{"compound": "ordered Cd0.125Zn0.875Te", "space_group": "P3m1", "method": "LDA+U", "computed energy band gap [eV]": 0.9}
{"compound": "Au2PtZn4", "space_group": "R-3m", "method": "PET-MAD-S 1.6 (machine-learned potential)", "remark": "without LO-TO splitting", "ω_max(Γ) [cm^-1]": 187}
{"compound": "RbAsCl3F", "space_group": "P1", "method": "WC", "computed energy band gap [eV]": 3.5}
{"compound": "As4SOSe4", "space_group": "Cm", "method": "HSE06+D3(BJ)", "highest Γ-point phonon frequency of the simulation cell [cm^-1]": 662.7}
{"compound": "TaPt", "space_group": "P4/nmm", "method": "SCAN", "cell volume per atom [Å³/atom]": 16}
{"compound": "InAl2N3", "space_group": "Imm2", "method": "hybrid DFT (HSE06)", "computed direct band gap [eV]": 2.998}
{"compound": "YLuSbTe", "space_group": "C2/m", "method": "GAM", "density of states within about 0.4 eV of the Fermi energy [states/eV per atom]": 0.405, "E_mix (ref. Y2SbTe and Lu2SbTe, both R-3m) [meV/atom]": -1.476}
{"compound": "ordered AlP0.75As0.25", "space_group": "P-4m2", "system": "+1.6% uniaxial strain parallel to [100]", "method": "DFT (r2SCAN)", "min. optical phonon freq. at Γ (imag. as negative) [cm^-1]": 104.3, "lattice thermal conductivity (κxx + κyy + κzz)/3 at 300 K [W m-1 K-1]": 53.62, "κph(300 K) perpendicular to the c axis [W m-1 K-1]": 61.83, "c-axis lattice thermal conductivity at 300 K [W m-1 K-1]": 37.22, "Tr(κL)/3 at 300 K with zero isotopic mass variance [W m-1 K-1]": 53.62}
{"compound": "TiSiC2", "space_group": "Pmn21", "method": "DFT-PBEsol", "cell volume per atom [Å³/atom]": 12}
{"compound": "InAl2B2As5", "space_group": "R3m", "system": "[11-20], [0001] shear strain component = +3.38%", "method": "DFT (r2SCAN)", "remark": "without LO-TO splitting", "ω_max(Γ) [cm^-1]": 621}
{"compound": "3R-NbSe2", "system": "(0001) biaxial strain, ε = +1%", "method": "r2SCAN+D3(BJ)", "cell volume per atom [Å³/atom]": 22, "measured": "unstrained NbSe2 (R3m): volume = 21.62 Å³/atom (diffraction)"}
{"compound": "Y2Se3", "space_group": "R-3c", "method": "MACE-MPA-0+D3(BJ) (machine-learned potential)", "bulk modulus B [GPa]": 59}
{"compound": "HgBe4S5", "space_group": "I-4m2", "method": "DFT-PBEsol", "heat of formation [eV per atom]": -0.9}
{"compound": "PdCu2", "space_group": "C2/m", "system": "at p = 4 GPa", "method": "PET-OMat-S (machine-learned potential)", "min. optical phonon freq. at Γ (imag. as negative) [cm^-1]": 110.2}
{"compound": "CsRb2LuI6", "space_group": "R3", "method": "DFT-PBEsol", "remark": "without LO-TO splitting", "ω_max(Γ) [cm^-1]": 126}
{"compound": "Sr2PbSnO6", "space_group": "P2_1/c", "system": "at p = 12 GPa", "method": "r2SCAN+rVV10", "computed energy band gap [eV]": 2.2}
{"compound": "ordered ZnSn0.5Ge0.5P2", "space_group": "I-4", "method": "hybrid DFT (HSE06)", "cell volume per atom [Å³/atom]": 21}
{"compound": "ordered KMg0.5Cd0.5P", "space_group": "P-4m2", "method": "DFT-PBEsol", "cell volume per atom [Å³/atom]": 25}
{"compound": "BeZn3Te4", "space_group": "P-43m", "system": "+3% biaxial strain in the (001) plane", "method": "DFT-PBEsol", "total (electronic + ionic) dielectric constant": 11}
{"compound": "ScZrRuRh", "space_group": "F-43m", "method": "MS-B86bl", "computed energy band gap [eV]": 0.0}
{"compound": "TaCu", "space_group": "Cmcm", "system": "lattice fixed to that of TaIr", "method": "r2SCAN+rVV10", "density of states within about 0.2 eV of the Fermi energy [states/eV per atom]": 1.083, "average Fermi velocity [10⁵ m/s]": 2.573}
{"compound": "zinc-blende InBi", "method": "PBEsol+D3(BJ)", "cell volume per atom [Å³/atom]": 36, "measured": "InBi (P4/nmm): volume = 29.88 Å³/atom (diffraction)"}
{"compound": "ordered Cd0.6Mg0.4S0.2Te0.8", "space_group": "R3m", "method": "DFT-PBEsol", "electron effective mass [m₀]": 0.10}
{"compound": "ordered Ga0.5Al0.25In0.25As0.75Sb0.25", "space_group": "Cm", "method": "HSEsol+SOC", "computed direct band gap [eV]": 0.899}
{"compound": "LaPbO2Br", "space_group": "I4mm", "system": "(001) biaxial strain, ε = +1%", "method": "DFT (r2SCAN)", "a-axis length [Å]": 4.143, "unit-cell parameter c [Å]": 13.11, "ρ [g/cm3]": 6.761, "average nearest-neighbor distance [Å]": 2.575, "shortest Pb–neighbor distance in the first coordination shell [Å]": 2.387, "d_max from Pb to its first coordination shell [Å]": 2.387}
{"compound": "Mo2Cr3Fe", "space_group": "R-3m", "system": "+1.5% uniaxial strain parallel to [11-20]", "method": "DFT-PBEsol", "remark": "without LO-TO splitting", "ω_max(Γ) [cm^-1]": 387}
{"compound": "MoFe2GaN", "space_group": "P4/mmm", "method": "r2SCAN+SOC", "total magnetic moment per atom [Bohr magnetons per atom]": 0.8}
{"compound": "MgZrNi2", "space_group": "P4/mmm", "method": "DFT-PBEsol", "min. optical phonon freq. at Γ (imag. as negative) [cm^-1]": 141.2, "300 K lattice-scattering resistivity in the basal plane [μΩ cm]": 16.98, "300 K lattice-scattering resistivity along c [μΩ cm]": 17.43, "electron-phonon mass enhancement parameter λ": 0.428, "electron mean free path at 300 K [nm]": 6.178}
{"compound": "Ta2MoN3", "space_group": "P-62c", "method": "hybrid DFT (HSE06)", "bulk modulus B [GPa]": 329}
{"compound": "CaZn5Te6", "space_group": "P3m1", "method": "TASK", "mh* (harmonic average over directions) [m₀]": 0.456}
{"compound": "Ga3BP4", "space_group": "R3m", "system": "-1% uniaxial strain parallel to [0001]", "method": "DD-r2SCANH", "computed direct band gap [eV]": 1.544}
{"compound": "Ba2CN2BrI", "space_group": "Cm", "system": "at 1.5 GPa", "method": "DFT-PBEsol", "cell volume per atom [Å³/atom]": 26}